DFT results

formula; space group; system; observed; functional; remark; result
Be2ZnTe3; Cc; -; -; HSE; -; "calculated minimum direct energy gap 3.12 eV; calculated energy gap including spin-orbit interaction 2.44 eV"
SnZrSe4; P-3m1; temperature: 300; -; Boltzmann equation in r²SCAN+rVV10; -; "κl,avg (300 K, phonon BTE, r2SCAN) 7.09 W m⁻¹ K⁻¹; r2SCAN BTE phonon thermal conductivity κph in the direction of poorest heat conduction at room temperature 1.33 W m⁻¹ K⁻¹; ratio of κL in the most conductive direction to that in the least conductive at room temperature (Boltzmann transport, r²SCAN) 7.50; mean relative phonon linewidth at room temperature (BTE, r2SCAN) 1.71 %; relative coherence contribution to the lattice thermal conductivity at room temperature (BTE, r2SCAN) 1.57 %"
Ga2Te3; Imm2; -; Ga2Te3 (α, F-43m): formation enthalpy -239 kJ/mol; r²SCAN; -; heat of formation -0.39 eV atom⁻¹
CoAl3O6; R3; -; -; r²SCAN+U with the gap of HSE06, with independent particles; -; "film k at 248 nm 0.33; 248 nm refractive index (RI) of the film 2.59"
WTiZnBa3O9; P3m1; -; -; r²SCANh; without LO-TO splitting; highest phonon wavenumber at q = 0 (without LO–TO splitting) 820 cm^-1
Al6MoO12; R-3; -; -; r²SCAN; -; bulk modulus K 239 GPa
Sn3LiSe4; I4/mmm; -; -; r²SCAN+rVV10; -; "calculated density 5.75 g/cc; ΔE vs. competing phases 29 meV atom⁻¹; cohesive energy (E_coh) 3.48 eV atom⁻¹; DOS at EF 0.33 per eV per atom"
TlKSiSe3; C2/m; -; -; r²SCAN+rVV10; -; bulk modulus K 20 GPa
Pt2IrCeB; P4mm; -; -; r²SCAN; -; "calculated density 15.32 g/cc; ΔE vs. competing phases 27 meV atom⁻¹; cohesive energy (E_coh) 6.60 eV atom⁻¹; DOS at EF 0.34 per eV per atom"
Mo2InLiO8; C2/c; -; -; r²SCAN; -; magnetization M 0.00 μB/atom
Nb2TaC2; C2/c; -; -; r²SCAN; -; "calculated density 9.95 g/cc; ΔE vs. competing phases 43 meV atom⁻¹; cohesive energy (E_coh) 7.85 eV atom⁻¹; DOS at EF 0.35 per eV per atom"
BeZnO2; I-42d; -; -; vdW-DF3-opt2; -; "calculated density 4.86 g/cc; ΔE vs. competing phases 39 meV atom⁻¹"
corundum-type Ga2O3; -; -; Ga2O3 (C2/m): formation enthalpy -2.254 eV/atom (298 K); r²SCAN+rVV10; -; heat of formation -2.14 eV atom⁻¹
Sn2NiSc3 (100) surface; Pnma; -; -; r²SCAN+rVV10; -; workfunction 4.22 eV
Ni2SiO4; Fd-3m; temperature: 300, mass of: Si, mass: 72.6; -; Boltzmann equation in r²SCAN+U, with Si's mass set to 72.6; -; "mean relative phonon linewidth at room temperature (BTE, r2SCAN+U, one element's mass changed) 1.01 %; relative coherence contribution to the lattice thermal conductivity at room temperature (BTE, r2SCAN+U, mass of one element modified) 2.35 %; four-phonon scattering fraction for heat-carrying phonons at room temperature (BTE, r2SCAN+U, one element's mass changed) 3.0 %; phonon mean free path at 50% cumulative lattice thermal conductivity at room temperature (BTE, r2SCAN+U, one element's mass changed) 106.8 nm"
ScRhTe; F-43m; -; -; r²SCANh; -; "high-frequency relative permittivity 13.61; lowest zone-centre optical mode frequency 173 cm^-1; frequency of the highest optical mode at the Γ point (LO–TO splitting included) 257 cm^-1"
Mg2Ga2S5; P-3m1; -; -; vdW-DF3-opt2; -; calculated energy gap 1.19 eV
Sn9Mg2O13; C2/m; -; -; r²SCAN, from the optical spectrum; -; free-carrier plasma frequency ωp 3.16 eV
orthorhombic Bi2SiO5; Cmc21; -; Bi2SiO5 (monoclinic ferroelectric, Cc): bulk modulus 69 GPa (300 K, high-pressure synchrotron powder XRD); r²SCAN; -; bulk modulus K 75 GPa
cation-ordered wurtzite WZn3N4; -; -; -; r²SCAN; -; largest eigenvalue of κ_lat (r2SCAN, phonon BTE, T = 300 K) 41.30 W m⁻¹ K⁻¹
GaBi4Te7; P-3m1; -; -; r²SCAN+rVV10; -; "calculated density 7.50 g/cc; ΔE vs. competing phases 54 meV atom⁻¹; cohesive energy (E_coh) 2.80 eV atom⁻¹; DOS at EF 0.39 per eV per atom"
NaO; Pm-3m; -; -; r²SCAN; -; "RMS Fermi velocity vF,rms 5.21 10⁵ m/s; plasma frequency for light polarized along a 4.82 eV; b-axis plasma frequency 4.82 eV; ωp,c 4.82 eV"
BeMo2 (100) surface; I4/mcm; -; -; r²SCAN; -; surface energy σ 3.11 J m⁻²
CsCl-type InRh; -; -; -; r²SCAN; -; magnetization M 0.00 μB/atom
Ca3Al2As4; C2/c; -; -; r²SCAN; -; heat of formation -1.15 eV atom⁻¹
HgLiPO4; Pnma; -; -; r²SCANh; -; magnetization M 0.00 μB/atom
stannite CuZn2GaSe4; I-42m; gap: HSE06, wavelength: 589, thickness: 500; -; r²SCAN with independent particles and HSE06's gap, at long wavelengths; -; "n(0) (IPA) 2.62; IPA birefringence Δn(0) in the static limit 0.026"
Zr2Se3 (010) surface; C2/m; -; -; r²SCAN; -; workfunction 4.24 eV
sillenite-type Bi12GeO20; -; -; bulk modulus 63.3 GPa; r²SCAN; -; bulk modulus K 62 GPa
MoLaO3; Pnma; temperature: 300; -; r²SCAN+U; -; "four-phonon contribution to the total scattering rate of heat-carrying phonons at room temperature (BTE, r2SCAN+U) 7.6 %; thermal-conductivity-weighted median phonon mean free path Λ50 at room temperature (Boltzmann transport, r2SCAN with Hubbard U) 44.7 nm"
Ba3SeO6; C2/m; -; -; HSEsol; -; heat of formation -2.18 eV atom⁻¹
K2SnTe3; Cmce; -; -; HSE; -; calculated energy gap 1.64 eV